Calculated properties

Compound, Space group, Case, Theory, Remark, Result, measured
1T-titanium(IV) selenide, -, "free-standing 2D crystal, 3-layer stack", PBE+D3(BJ), -, density of states within about 0.2 eV of the Fermi energy 0.289 states/eV per atom, -
monoclinic Ge4HfO16Si2Sn, C2/m, -, MACE-MPA-0 (machine-learned potential), -, ΔEf -2.2 eV atom⁻¹, -
cubic boron monophosphide (110), -, slab thickness = 11.3 Å, PBE, -, average nearest-neighbor distance 1.938 Å; slab thickness between the outermost nuclei 9.918 Å; minimum nearest-neighbour distance 1.895 Å, -
tetragonal ClHZr2, P-4m2, "point defect Ti_{Zr}, 1 out of 16", PBE, -, substitution energy 0.3 eV, -
tetragonal BrClNa2 (110), P4/mmm, slab thickness = 14.4 Å, PBEsol, -, electron affinity (EA) 2.0 eV, -
Mn2NbVO7, Cm, -, PBE, -, electron band mass 2.06 mₑ, -
magnesium monoxide (MgO), -, "(110)-oriented surface, slab thickness = 6.0 Å", PBE0@PBE, -, computed smallest direct gap 4.278 eV, "bulk MgO (Fm-3m): band gap 7.7 eV (direct, optical)"
TaW3C4, Pm-3m, -, LDA, -, density of states within about 0.4 eV of the Fermi energy 0.454 states/eV per atom, -
elemental silicon (Si), -, "(111)-oriented surface, 9.4 Å film with H-terminated surfaces", HSE06@PBE, -, electron affinity (EA) 3.4 eV, -
hexagonal diyttrium dioxide sulfide, P-3m1, -, MACE-MPA-0 (machine-learned potential), -, ΔEf -3.3 eV atom⁻¹, -
Hf2SnGeO8, Immm, "neutral O interstitial, 36-atom cell", r2SCAN, -, largest atomic shift in the host crystal 0.610 Å, -
hexagonal molybdenum diboride (MoB2), P63/mmc, "(10-10)-oriented surface, slab thickness = 10.1 Å", PBE, -, vacuum work function 4.4 eV, -
rhombohedral Ge2SeTe (11-20), R3m, slab thickness = 8.1 Å, PBEsol, -, electron affinity (EA) 4.2 eV, -
rhombohedral AsClInLi (11-20), R3m, slab thickness = 6.3 Å, PBEsol, -, surface energy σ 0.5 J m-2, -
cubic perovskite CsCdF3, Pm-3m, "O substituting for F, 8.33% O", HSEsol, -, computed energy gap between occupied and unoccupied states 2.324 eV; total magnetic moment per cell 1 μB; highest spin moment of any atom 0.767 μB, -
rhombohedral Al2CuS4, R3m, "free-standing 2D crystal, 1-layer slab", vdW-DF-cx, doubtful, vacuum work function 6.9 eV, -
calcium dicarbide-I (110), -, slab thickness = 13.5 Å, PBEsol+D3, -, IP 4.9 eV, -
Hf5GeN8, R-3m, -, PBE, -, average volume per atom 13 A^3/atom, -
zinc-blende HgSe, F-43m, "(110) surface, 11.1 Å film", PBEsol, -, IP 5.3 eV, HgSe (F-43m): ionisation energy 5.8 eV (photoelectric threshold)
orthorhombic elemental phosphorus (P), Cmce, "point defect S_{P}, 1 out of 24", PBE+D3(BJ), -, substitution energy 0.7 eV, -
monoclinic AsGaIn2Sb2 (010), Cm, slab thickness = 9.0 Å, PBE, -, surface energy σ 0.4 J m-2, -
AlB2-type hafnium diboride, -, "point defect C_{B}, 1 out of 16", r2SCAN, -, density of states within about 0.4 eV of the Fermi energy 0.134 states/eV per atom, -
spinel MgO4Rh2, -, "point defect Cu_{Mg}, 1 out of 8", PBE, doubtful, total magnetic moment per cell 0.993 μB, -
orthorhombic AsCoMn, Pmm2, -, PBEsol, -, average volume per atom 12 A^3/atom, -
monoclinic AsGaInP, Cm, "point defect V_{As}⁰ (next to 1 Ga and 3 In), 36-site supercell, all Δμ = 0 relative to the elemental phases", PBE, doubtful, ΔEf 2.1 eV, -
CuPt-ordered AlInP2 (11-20), R3m, slab thickness = 16.2 Å, HSE06, -, computed energy band gap 1.9 eV, "In0.5Al0.5P (zincblende random alloy, F-43m): smallest direct gap 2.6 eV (film, low-temperature optical absorption)"
trigonal Cd2ClP, P3m1, -, PET-MAD-S 1.6+D3(BJ) (machine-learned potential), -, average volume per atom 27 A^3/atom, -
orthorhombic GeNi2Si, Pmc21, -, PET-OMat-S (machine-learned potential), -, lowest q = 0 optical phonon frequency ν_opt (minus sign if imaginary) 121.4 cm⁻¹, -
trigonal Cd5MgS5Se (10-10), P31m, slab thickness = 6.2 Å, HSE06@PBE, -, computed energy band gap 3.1 eV, -
platinum (Pt), -, "point defect Pd_{Pt}, 1 out of 27", PBE, -, unit cell dimension a 3.966 Å; average of the 12 shortest interatomic distances from the doping site 2.799 Å; relative change in mean atomic volume -0.132 %, -
tetragonal BaCu4O4Sr, I-4m2, -, PBE, -, "max. Γ phonon freq. (computed cell) 569.8 cm⁻¹; energy of mixing ΔE_mix (reference states: SrCu2O2 and BaCu2O2, both in space group I41/amd) 6.640 meV per atom", -
zinc telluride (ZnTe), -, -, bond-order (force field), -, average volume per atom 27 A^3/atom, volume 28.22 Å³/atom (diffraction)